Computed values

Compound, Space group, System, Functional, Remark, Result, experiment
FePtCu2, P4mm, -, PBEsol, without LO-TO splitting, highest optical phonon frequency at Γ 264 cm^-1, -
InGaAl₂P₄, Amm2, +0.5% biaxial strain in the (001) plane, PBEsol, -, volume 22 A^3/atom, -
La₄O₄BrClI₂, I4mm, -, MACE-MPA-0 (machine-learned potential), -, bulk modulus 16 GPa, -
MgNbRuNi, F4̄3m, -, SevenNet-l3i5 (machine-learned potential), without LO-TO splitting, highest optical phonon frequency at Γ 313 cm^-1, -
TaNb₃CN₃, P3m1, -, SevenNet-0 (machine-learned potential), -, volume 14 A^3/atom, -
CaGa₆, P4/mmm, -, r2SCAN+SOC, -, calculated energy band gap 0.0 eV, -
Ni₅Au, P4/mmm, -, r²SCAN, -, DOS within ~0.2 eV of E_F 1.196 states/eV per atom; spin polarisation in the vicinity of the Fermi level -73.64 %; largest atomic spin magnetic moment 0.785 Bohr magnetons, -
Cs₂MgPbSe₃S, Cm, -, PBEsol, doubtful, effective mass of electrons 1.11 m_e, -
Ag₂Sn, C2/c, -, HSE06, -, DOS within ~0.2 eV of E_F 0.244 states/eV per atom, -
Sc₃In₂AlN₆, P3̄m1, -, PET-OMAD-S (machine-learned potential), without LO-TO splitting, highest optical phonon frequency at Γ 641 cm^-1, -
Pt₄Sn₃SiS₄, P1, -, r²SCAN, -, mean nearest-neighbour (NN) distance of tin for a coordination number of 4 2.583 Å, -
Al₄NP₂As, R3m, -, HSE06, -, calculated energy band gap 0.5 eV, -
RbSbO₂, C2/c, on the lattice of CsSbO2, HSE06, -, calculated lowest direct band-gap energy E_dir 3.286 eV, -
ScGaAl₂N₄, P4mm, at 4 GPa, r²SCAN, -, volume 9 A^3/atom, -
Hf₃VP₄, P3m1, -, LDA, -, magnetic moment per atom 0.0 Bohr magnetons per atom, -
Cd₄Zn₂Se₅Te, P3m1, at 2 GPa, r²SCAN, -, a-axis lattice constant 4.205 Å; c-axis length 21.00 Å; volumetric mass density 5.695 g/cm³; average nearest-neighbour interatomic distance 2.565 Å; distance from selenium to the closest atom in its first coordination shell 2.440 Å; maximum distance from Se to its first-shell neighbors 2.624 Å, -
BaSr₂Zr₃O₉, P4/mmm, -, LDA, doubtful: it includes the strain energy of another functional's geometry, formation energy from the elements -3.6 eV/atom, -
TiAlAg2, Cmcm, -, EAM (force field), doubtful: it relaxed to a cell whose proportions differ from the given one's by over 8%, bulk modulus 102 GPa, -
Ca₃La₂, R3̄m, at 8 GPa, r2SCAN+SOC, -, volume 31 A^3/atom, -
NaCl-type cadmium sulfide, -, -, PET-MAD-S 1.6+D3(BJ) (machine-learned potential), -, volume 20 A^3/atom, CdS (F-43m): volume = 24.81 Å³/atom (diffraction)
NbMo₃V₈, P4̄m2, -, PET-OMat-S (machine-learned potential), -, volume 15 A^3/atom, -
ZnPb₂HgS₄, P4̄2m, -, HSE06, -, calculated lowest direct band-gap energy E_dir 1.852 eV, -
A15 Ti₃Pd, -, -, LDA, -, calculated energy band gap 0.0 eV, -
BeHF, I2₁2₁2₁, -2% biaxial strain in the (100) plane, MS1, -, "ΔE vs. the undeformed cell 2.649 meV/atom; average in-plane normal stress (+ tensile, − compressive) -1.416 GPa", -